DFT results

When a (10-10) film of AlAs (about 14 Å thick, with N for the outermost As) is calculated with HSE06@PBE, the conduction band minimum below the vacuum level is 3.4 eV.

When the (001) B1 RbF surface (d_slab = 11.2 Å) is calculated with WC, the conduction band minimum below the vacuum level is 0.8 eV.

When a slab cut parallel to the (001) plane of PbS (~12 Å thick) is calculated with rev-vdW-DF2, the conduction band minimum below the vacuum level is 3.1 eV.

When the (010) LaTaO4 surface (Cmc21) (d_slab = 22.5 Å) is calculated with DFT-PBE, the conduction band minimum below the vacuum level is 2.8 eV.

When a freestanding sheet of MoS2 is calculated with DFT (LDA), the conduction band minimum below the vacuum level is 4.3 eV.

When a sheet of WS2 (P63/mmc) (1 layer) is calculated with PBE+SOC, the conduction band minimum below the vacuum level is 3.9 eV. Measurements on WS2 (R3m) find an electron affinity of 3.62 eV (film, 1 layer, inverse photoemission with UPS).

We ran DFT (LDA) on a sheet of BN (P-6m2) (1 layer) and found that its conduction band minimum below the vacuum level is 1.5 eV. As measured, BN (cubic, F-43m) has an electron affinity of -0.3 eV.

When the (11-20) surface of Zn3SSeTe (P3m1) (6.1 Å film) is calculated with PBE0@PBE, the conduction band minimum below the vacuum level is 3.1 eV.

We ran HSE06@PBE on a freestanding sheet of rhombohedral Bi2Se3 (2-layer stack) and found that its conduction band minimum below the vacuum level is 4.9 eV.

When a freestanding sheet of ordered In0.5Ga0.5S0.5Se0.5 (P3m1) (4-layer stack) is calculated with DFT (LDA), the conduction band minimum below the vacuum level is 5.1 eV.

We ran DFT-PBEsol on the (101) TlGaTe2 surface (I4/mcm) (d_slab = 5.3 Å) and found that its conduction band minimum below the vacuum level is 4.2 eV.

When the (11-20) ordered In0.2Ga0.8Sb surface (R3m) (d_slab = 8.8 Å) is calculated with RPBE, the conduction band minimum below the vacuum level is 3.6 eV.

We ran DFT-PBE on the (10-10) ZnO surface (d_slab = 11.4 Å) and found that its conduction band minimum below the vacuum level is 4.9 eV. As measured, the (10-10) surface of ZnO (P63mc) has an electron affinity of 4.6 eV (single crystal, (10-10) face, sputtered and annealed, extrapolated to time zero after annealing, ARUPS).

When the (001) monoclinic Ag2CO3 surface (d_slab = 4.9 Å) is calculated with DFT-PBE, the conduction band minimum below the vacuum level is 4.3 eV.

When the (11-20) Cs3HBr2 surface (P-6m2) (d_slab = 7.3 Å) is calculated with HSE06@PBE, the conduction band minimum below the vacuum level is 1.1 eV.

We ran HSE06@PBE on a freestanding sheet of BiSbTe3 (R3m) (2-layer stack) (remark: doubtful) and found that its conduction band minimum below the vacuum level is 4.1 eV.

When the (10-10) wurtzite CdTe surface (P63mc) (d_slab = 7.9 Å) is calculated with HSE06@PBE, the conduction band minimum below the vacuum level is 3.5 eV. Experiment gives CdTe (cubic, F-43m) an electron affinity of 4.28 eV.

We ran HSE06@PBE on the (0001) surface of α-Ga2O3 (R-3c) (11.2 Å film) and found that its conduction band minimum below the vacuum level is 3.6 eV. In the lab, Ga2O3 (C2/m) shows an electron affinity of 4 eV.

When the (001) SnS2 surface (Fd-3m) (d_slab = 10.6 Å) is calculated with DFT-PBE, the conduction band minimum below the vacuum level is 5.2 eV. Experiment gives SnS2 (2H polytype, hexagonal layered, P-3m1) an electron affinity of 4.16 eV (single crystal, (001) face, 300 K, IPES and XPS secondary electron cut-off).

When a freestanding sheet of Mo3SeS2Te3 is calculated with DFT-r2SCAN (remark: doubtful), the conduction band minimum below the vacuum level is 3.5 eV.

When the (11-20) surface of Li4SSe (R-3m) (6.2 Å film) is calculated with DFT (LDA), the conduction band minimum below the vacuum level is 2.6 eV.

We ran DFT (LDA) on a sheet of InGaS2 (P3m1) (3 layers) (remark: doubtful) and found that its conduction band minimum below the vacuum level is 4.7 eV.

We ran DFT-PBE on the (001) B1 RbCl surface (d_slab = 6.7 Å) and found that its conduction band minimum below the vacuum level is 1.3 eV. In experiments on RbCl (Fm-3m), the electron affinity is 0.5 eV (film, photoelectric yield with synchrotron radiation).

When the (0001) surface of beta-Si3N4 (P63/m) (7.3 Å film) is calculated with PBE+D3(BJ), the conduction band minimum below the vacuum level is 4.0 eV. Measurements on Si3N4 (amorphous) find an electron affinity of 2.1 eV.